Computed values

At the PBEsol on HSE06 bands with spin–orbit coupling level, tetragonal GaInN₂ [P4̄m2] (-2% biaxial strain in the (100) plane) shows an electron mobility (directional average, 300 K) of 2811 cm²/Vs, an average electron mobility μ_e parallel to the strain plane at room temperature of 2661 cm²/Vs, a cross-plane electron mobility (normal to the strained plane, 300 K) of 3112 cm²/Vs, a Tr(μ_h)/3 at room temperature of 198.5 cm²/Vs, a ⟨μ_h⟩ in the strained plane (300 K) of 280.1 cm²/Vs and a hole mobility perpendicular to the strained plane at room temperature of 35.45 cm²/Vs.

At the PBEsol on HSE06 bands with spin–orbit coupling level, SnGeSi6 [P-42m] (-1.2% biaxial strain in the (001) plane) (remark: doubtful) shows an electron mobility (directional average, 300 K) of 3023 cm²/Vs, an average electron mobility μ_e parallel to the strain plane at room temperature of 2307 cm²/Vs, a cross-plane electron mobility (normal to the strained plane, 300 K) of 4456 cm²/Vs, a Tr(μ_h)/3 at room temperature of 3658 cm²/Vs, a ⟨μ_h⟩ in the strained plane (300 K) of 3755 cm²/Vs and a hole mobility perpendicular to the strained plane at room temperature of 3463 cm²/Vs.

At the PBEsol on HSE06 bands with spin–orbit coupling level, tetragonal AsB₄P₂Sb [P4̄m2] (remark: doubtful) shows an electron mobility (directional average, 300 K) of 1319 cm²/Vs, a basal-plane component of the electron mobility tensor at room temperature of 1852 cm²/Vs, an electron mobility parallel to c at room temperature of 253.4 cm²/Vs, a longitudinal electron mobility (parallel to stress, 300 K) of 253.4 cm²/Vs, an electron mobility μ_e at room temperature averaged over directions normal to the stress axis of 1852 cm²/Vs and a Tr(μ_h)/3 at room temperature of 4335 cm²/Vs.

At the PBEsol on HSE06 bands with spin–orbit coupling level, rhombohedral InSe₃Y [R3m] shows an electron mobility (directional average, 300 K) of 240.6 cm²/Vs, a basal-plane component of the electron mobility tensor at room temperature of 243.9 cm²/Vs, an electron mobility parallel to c at room temperature of 233.9 cm²/Vs, a Tr(μ_h)/3 at room temperature of 24.21 cm²/Vs, a basal-plane hole mobility at room temperature of 31.75 cm²/Vs and a μ_h (∥ c, 300 K) of 9.130 cm²/Vs.

According to PBEsol on HSE06 bands with spin–orbit coupling, tetragonal C₂SiTi [P4̄m2] (at 4.5 GPa) (remark: doubtful: the differences between the cells may be largely numerical noise or rounding) has an electron mobility (directional average, 300 K) of 963.1 cm²/Vs, a basal-plane component of the electron mobility tensor at room temperature of 618.9 cm²/Vs and an electron mobility parallel to c at room temperature of 1652 cm²/Vs.

According to PBEsol on HSE06 bands with spin–orbit coupling, NaLiTe [F-43m] has an electron mobility (directional average, 300 K) of 103.4 cm²/Vs.

According to PBEsol on HSE06 bands with spin–orbit coupling, SrZrO2Te [P4mm] has an electron mobility (directional average, 300 K) of 50.06 cm²/Vs, a basal-plane component of the electron mobility tensor at room temperature of 13.71 cm²/Vs, an electron mobility parallel to c at room temperature of 122.8 cm²/Vs, a Tr(μ_h)/3 at room temperature of 19.75 cm²/Vs, a basal-plane hole mobility at room temperature of 29.59 cm²/Vs and a μ_h (∥ c, 300 K) of 0.070 cm²/Vs.

According to PBEsol on HSE06 bands with spin–orbit coupling, trigonal Al₃As₂P [P3m1] has an electron mobility (directional average, 300 K) of 467.1 cm²/Vs, a basal-plane component of the electron mobility tensor at room temperature of 469.9 cm²/Vs, an electron mobility parallel to c at room temperature of 461.6 cm²/Vs, a Tr(μ_h)/3 at room temperature of 225.6 cm²/Vs, a basal-plane hole mobility at room temperature of 304.5 cm²/Vs and a μ_h (∥ c, 300 K) of 67.94 cm²/Vs.

At the PBEsol on HSE06 bands with spin–orbit coupling level, Se2S [C2] (-1.2% biaxial strain in the (010) plane) shows an electron mobility (directional average, 300 K) of 37.93 cm²/Vs, an average electron mobility μ_e parallel to the strain plane at room temperature of 43.81 cm²/Vs, a cross-plane electron mobility (normal to the strained plane, 300 K) of 26.17 cm²/Vs, a Tr(μ_h)/3 at room temperature of 51.10 cm²/Vs, a ⟨μ_h⟩ in the strained plane (300 K) of 68.66 cm²/Vs and a hole mobility perpendicular to the strained plane at room temperature of 15.98 cm²/Vs.

At the PBEsol on HSE06 bands with spin–orbit coupling level, trigonal Mg₂STe [P3m1] (+0.75% biaxial strain in the (0001) plane) shows an electron mobility (directional average, 300 K) of 201.8 cm²/Vs, an average electron mobility μ_e parallel to the strain plane at room temperature of 198.7 cm²/Vs, a cross-plane electron mobility (normal to the strained plane, 300 K) of 207.9 cm²/Vs, a Tr(μ_h)/3 at room temperature of 31.57 cm²/Vs and a ⟨μ_h⟩ in the strained plane (300 K) of 46.61 cm²/Vs.

According to PBEsol on HSE06 bands with spin–orbit coupling, cubic AlAuLiSc [F4̄3m] has an electron mobility (directional average, 300 K) of 91.83 cm²/Vs and a Tr(μ_h)/3 at room temperature of 228.8 cm²/Vs.

At the PBEsol on HSE06 bands with spin–orbit coupling level, tetragonal HfN₂OZr [I4mm] shows an electron mobility (directional average, 300 K) of 183.1 cm²/Vs, a basal-plane component of the electron mobility tensor at room temperature of 273.5 cm²/Vs, an electron mobility parallel to c at room temperature of 2.124 cm²/Vs, a Tr(μ_h)/3 at room temperature of 73.24 cm²/Vs, a basal-plane hole mobility at room temperature of 109.6 cm²/Vs and a μ_h (∥ c, 300 K) of 0.532 cm²/Vs.

According to PBEsol on HSE06 bands with spin–orbit coupling, rhombohedral GeNaP [R3m] has an electron mobility (directional average, 300 K) of 225.1 cm²/Vs, a basal-plane component of the electron mobility tensor at room temperature of 275.9 cm²/Vs, an electron mobility parallel to c at room temperature of 123.6 cm²/Vs, a Tr(μ_h)/3 at room temperature of 34.76 cm²/Vs, a basal-plane hole mobility at room temperature of 5.381 cm²/Vs and a μ_h (∥ c, 300 K) of 93.52 cm²/Vs.

At the PBEsol on HSE06 bands with spin–orbit coupling level, tetragonal Ca₂CsP₂Rb [P4mm] shows an electron mobility (directional average, 300 K) of 101.7 cm²/Vs, a basal-plane component of the electron mobility tensor at room temperature of 105.4 cm²/Vs and an electron mobility parallel to c at room temperature of 94.29 cm²/Vs.

At the PBEsol on HSE06 bands with spin–orbit coupling level, wurtzite MgSe [P63mc] shows an electron mobility (directional average, 300 K) of 295.5 cm²/Vs, a basal-plane component of the electron mobility tensor at room temperature of 305.4 cm²/Vs, an electron mobility parallel to c at room temperature of 275.9 cm²/Vs, a longitudinal electron mobility (parallel to stress, 300 K) of 305.4 cm²/Vs, an electron mobility μ_e at room temperature averaged over directions normal to the stress axis of 290.6 cm²/Vs and a Tr(μ_h)/3 at room temperature of 17.72 cm²/Vs.

At the PBEsol on HSE06 bands with spin–orbit coupling level, tetragonal GeSi₇ [I4̄2m] shows an electron mobility (directional average, 300 K) of 846.6 cm²/Vs, a basal-plane component of the electron mobility tensor at room temperature of 650.8 cm²/Vs, an electron mobility parallel to c at room temperature of 1238 cm²/Vs, a Tr(μ_h)/3 at room temperature of 762.1 cm²/Vs, a basal-plane hole mobility at room temperature of 761.9 cm²/Vs and a μ_h (∥ c, 300 K) of 762.3 cm²/Vs.

According to PBEsol on HSE06 bands with spin–orbit coupling, cubic SiSr₂ [Fm3̄m] (-0.8% biaxial strain in the (001) plane) has an electron mobility (directional average, 300 K) of 68.31 cm²/Vs, an average electron mobility μ_e parallel to the strain plane at room temperature of 65.81 cm²/Vs, a cross-plane electron mobility (normal to the strained plane, 300 K) of 73.30 cm²/Vs, a Tr(μ_h)/3 at room temperature of 19.52 cm²/Vs, a ⟨μ_h⟩ in the strained plane (300 K) of 20.14 cm²/Vs and a hole mobility perpendicular to the strained plane at room temperature of 18.28 cm²/Vs.

At the PBEsol on HSE06 bands with spin–orbit coupling level, Al3P2As [I-4m2] (+1% biaxial strain in the (001) plane) shows an electron mobility (directional average, 300 K) of 615.8 cm²/Vs, an average electron mobility μ_e parallel to the strain plane at room temperature of 771.8 cm²/Vs, a cross-plane electron mobility (normal to the strained plane, 300 K) of 304.0 cm²/Vs, a Tr(μ_h)/3 at room temperature of 151.1 cm²/Vs, a ⟨μ_h⟩ in the strained plane (300 K) of 148.6 cm²/Vs and a hole mobility perpendicular to the strained plane at room temperature of 156.2 cm²/Vs.

According to PBEsol on HSE06 bands with spin–orbit coupling, hexagonal Mg₃O₄Zn [P6̄m2] has an electron mobility (directional average, 300 K) of 218.9 cm²/Vs, a basal-plane component of the electron mobility tensor at room temperature of 231.9 cm²/Vs, an electron mobility parallel to c at room temperature of 193.0 cm²/Vs, an average electron mobility μ_e parallel to the strain plane at room temperature of 231.9 cm²/Vs and a cross-plane electron mobility (normal to the strained plane, 300 K) of 193.0 cm²/Vs.

At the PBEsol on HSE06 bands with spin–orbit coupling level, In4NP3 [P-4m2] shows an electron mobility (directional average, 300 K) of 5240 cm²/Vs, a basal-plane component of the electron mobility tensor at room temperature of 5240 cm²/Vs, an electron mobility parallel to c at room temperature of 5239 cm²/Vs, a Tr(μ_h)/3 at room temperature of 156.0 cm²/Vs, a basal-plane hole mobility at room temperature of 180.5 cm²/Vs and a μ_h (∥ c, 300 K) of 106.9 cm²/Vs.

According to PBEsol on HSE06 bands with spin–orbit coupling, SrPbS2 [R-3m] has an electron mobility (directional average, 300 K) of 80.14 cm²/Vs, a basal-plane component of the electron mobility tensor at room temperature of 94.70 cm²/Vs, an electron mobility parallel to c at room temperature of 51.03 cm²/Vs, a Tr(μ_h)/3 at room temperature of 56.48 cm²/Vs, a basal-plane hole mobility at room temperature of 54.28 cm²/Vs and a μ_h (∥ c, 300 K) of 60.87 cm²/Vs.

At the PBEsol on HSE06 bands with spin–orbit coupling level, wurtzite BP [P63mc] (-1.6% uniaxial strain along [11-20]) (remark: doubtful) shows an electron mobility (directional average, 300 K) of 3643 cm²/Vs, a longitudinal electron mobility (parallel to stress, 300 K) of 2918 cm²/Vs, an electron mobility μ_e at room temperature averaged over directions normal to the stress axis of 4006 cm²/Vs, a Tr(μ_h)/3 at room temperature of 3376 cm²/Vs and an average hole mobility perpendicular to the stress at room temperature of 2198 cm²/Vs. Experimentally, BP (F-43m) has a hole mobility of 500 cm²/(V s) (1e+18 carriers per cm³, 295 K). Experimentally, unstrained BP (zincblende, F-43m) has an electron mobility of 40 cm²/(V s) (300 K, approximate).

According to PBEsol on HSE06 bands with spin–orbit coupling, CaAlGeH [P3m1] has an electron mobility (directional average, 300 K) of 164.4 cm²/Vs, a basal-plane component of the electron mobility tensor at room temperature of 226.4 cm²/Vs, an electron mobility parallel to c at room temperature of 40.43 cm²/Vs, a Tr(μ_h)/3 at room temperature of 227.7 cm²/Vs, a basal-plane hole mobility at room temperature of 255.1 cm²/Vs and a μ_h (∥ c, 300 K) of 172.9 cm²/Vs.

According to PBEsol on HSE06 bands with spin–orbit coupling, hexagonal HSY [P6̄m2] (+0.8% biaxial strain in the (11-20) plane) has an electron mobility (directional average, 300 K) of 241.8 cm²/Vs, an average electron mobility μ_e parallel to the strain plane at room temperature of 218.0 cm²/Vs, a cross-plane electron mobility (normal to the strained plane, 300 K) of 289.4 cm²/Vs, a Tr(μ_h)/3 at room temperature of 282.3 cm²/Vs, a ⟨μ_h⟩ in the strained plane (300 K) of 240.8 cm²/Vs and a hole mobility perpendicular to the strained plane at room temperature of 365.4 cm²/Vs.

According to PBEsol on HSE06 bands with spin–orbit coupling, tetragonal AlInN₂ [I4̄2d] has an electron mobility (directional average, 300 K) of 702.4 cm²/Vs, a basal-plane component of the electron mobility tensor at room temperature of 734.9 cm²/Vs, an electron mobility parallel to c at room temperature of 637.3 cm²/Vs, a longitudinal electron mobility (parallel to stress, 300 K) of 637.3 cm²/Vs, an electron mobility μ_e at room temperature averaged over directions normal to the stress axis of 734.9 cm²/Vs and a Tr(μ_h)/3 at room temperature of 39.48 cm²/Vs.

At the PBEsol on HSE06 bands with spin–orbit coupling level, cubic Mg₂Si [Fm3̄m] (+1% biaxial strain in the (111) plane) shows an electron mobility (directional average, 300 K) of 483.2 cm²/Vs, an average electron mobility μ_e parallel to the strain plane at room temperature of 561.2 cm²/Vs, a cross-plane electron mobility (normal to the strained plane, 300 K) of 327.1 cm²/Vs, a Tr(μ_h)/3 at room temperature of 200.0 cm²/Vs, a ⟨μ_h⟩ in the strained plane (300 K) of 102.7 cm²/Vs and a hole mobility perpendicular to the strained plane at room temperature of 394.5 cm²/Vs. As measured, unstrained Mg2Si (Fm-3m) has a hole mobility of 65 cm²/(V s) (300 K, Hall mobility). As measured, unstrained Mg2Si (antifluorite, Fm-3m) has an electron mobility of 400 cm²/(V s).

According to PBEsol on HSE06 bands with spin–orbit coupling, SiGe [Fmmm] has an electron mobility (directional average, 300 K) of 5795 cm²/Vs, an average electron mobility μ_e parallel to the strain plane at room temperature of 4954 cm²/Vs, a cross-plane electron mobility (normal to the strained plane, 300 K) of 7476 cm²/Vs, a Tr(μ_h)/3 at room temperature of 1693 cm²/Vs, a ⟨μ_h⟩ in the strained plane (300 K) of 1446 cm²/Vs and a hole mobility perpendicular to the strained plane at room temperature of 2187 cm²/Vs.

At the PBEsol on HSE06 bands with spin–orbit coupling level, monoclinic CGa₃N₃Si [Pm] shows an electron mobility (directional average, 300 K) of 1036 cm²/Vs and a Tr(μ_h)/3 at room temperature of 115.9 cm²/Vs.

At the PBEsol on HSE06 bands with spin–orbit coupling level, InAlAsSb [Pmm2] (at 2 GPa) shows an electron mobility (directional average, 300 K) of 2197 cm²/Vs and a Tr(μ_h)/3 at room temperature of 704.5 cm²/Vs.

According to PBEsol on HSE06 bands with spin–orbit coupling, tetragonal CsKMg₂P₂ [P4mm] has an electron mobility (directional average, 300 K) of 204.2 cm²/Vs, a basal-plane component of the electron mobility tensor at room temperature of 222.2 cm²/Vs, an electron mobility parallel to c at room temperature of 168.1 cm²/Vs, a Tr(μ_h)/3 at room temperature of 15.42 cm²/Vs, a basal-plane hole mobility at room temperature of 21.02 cm²/Vs and a μ_h (∥ c, 300 K) of 4.225 cm²/Vs.

At the PBEsol on HSE06 bands with spin–orbit coupling level, alpha-SnS [Pnma] (+1% biaxial strain in the (100) plane) shows an electron mobility (directional average, 300 K) of 185.1 cm²/Vs, an average electron mobility μ_e parallel to the strain plane at room temperature of 207.2 cm²/Vs, a cross-plane electron mobility (normal to the strained plane, 300 K) of 140.8 cm²/Vs, a Tr(μ_h)/3 at room temperature of 22.92 cm²/Vs, a ⟨μ_h⟩ in the strained plane (300 K) of 32.01 cm²/Vs and a hole mobility perpendicular to the strained plane at room temperature of 4.736 cm²/Vs. As measured, SnS (Pnma) has an electron mobility of 8.3 cm²/(V s) (polycrystal, n-type, grain-boundary scattering present). As measured, unstrained SnS (orthorhombic, distorted NaCl, Pnma) has a hole mobility of 90 cm²/(V s) (300 K).

At the PBEsol on HSE06 bands with spin–orbit coupling level, tetragonal AuGaS₂ [P4₂/m] shows an electron mobility (directional average, 300 K) of 12.32 cm²/Vs, a basal-plane component of the electron mobility tensor at room temperature of 14.17 cm²/Vs, an electron mobility parallel to c at room temperature of 8.625 cm²/Vs, a Tr(μ_h)/3 at room temperature of 27.35 cm²/Vs, a basal-plane hole mobility at room temperature of 26.86 cm²/Vs and a μ_h (∥ c, 300 K) of 28.33 cm²/Vs.